DFT results

## C15 SrPd2 (Fd-3m), on the lattice of SrRh2
PET-MAD-S 1.6 (machine-learned potential) results
remark: without LO-TO splitting
ω_max(Γ): 256 cm-1

## MoO9W2 (P4/mmm)
PET-OMat-S (machine-learned potential) results
remark: without LO-TO splitting
ω_max(Γ): 945 cm-1

## PtAuIn4 (R-3m)
SevenNet-l3i5 (machine-learned potential) results
remark: without LO-TO splitting
ω_max(Γ): 126 cm-1

## Al2SSe (P-6m2)
PBE+D3(BJ) results
remark: without LO-TO splitting
ω_max(Γ): 484 cm-1

## SrAl2ZrO6 (Imm2)
rigid-ion Morse (force field) results
remark: without LO-TO splitting
ω_max(Γ): 884 cm-1

## CaO2Zn (P-6m2)
GGA-PBE results
remark: without LO-TO splitting
ω_max(Γ): 497 cm-1

## SSeW, isolated sheet, -2.4% equibiaxial in-plane strain
GFN1-xTB (tight binding) results
remark: without LO-TO splitting
ω_max(Γ): 434 cm-1

## As2CrFe (P-3m1)
MACE-MPA-0 (machine-learned potential) results
remark: doubtful: it relaxed to a cell whose proportions differ from the given one's by over 8%; without LO-TO splitting
ω_max(Γ): 225 cm-1

## In3PAsSb (Cm)
PBE+D4 results
remark: without LO-TO splitting
ω_max(Γ): 304 cm-1

## Al2Ga3InN6 (P-4m2), -1.5% (110) biaxial strain
GGA-PBE results
remark: without LO-TO splitting
ω_max(Γ): 756 cm-1

## rock-salt InN (Fm-3m), -0.75% biaxial strain in the (001) plane
MACE-MPA-0 (machine-learned potential) results
remark: without LO-TO splitting
ω_max(Γ): 243 cm-1
measured: InN (F-43m): highest zone-centre phonon = 457 cm⁻¹ (film, Raman scattering)

## WMo2N3 (P-3m1)
PET-MAD-S 1.6 (machine-learned potential) results
remark: without LO-TO splitting
ω_max(Γ): 603 cm-1

## BiCo2Ti (Fm-3m), constrained to the TiCo2Sn lattice
DFT-LDA results
remark: without LO-TO splitting
ω_max(Γ): 213 cm-1

## NaO2V (R-3m), +3% (001) biaxial strain
SevenNet-l3i5+D3(BJ) (machine-learned potential) results
remark: not the ground state; without LO-TO splitting
ω_max(Γ): 492 cm-1

## CdPbSeTe (R3m), [0001] axis strained uniaxially by -0.8%
GGA-PBEsol results
remark: without LO-TO splitting
ω_max(Γ): 131 cm-1

## lutetium niobate (P-4m2)
MACE-MPA-0+D3(BJ) (machine-learned potential) results
remark: without LO-TO splitting
ω_max(Γ): 647 cm-1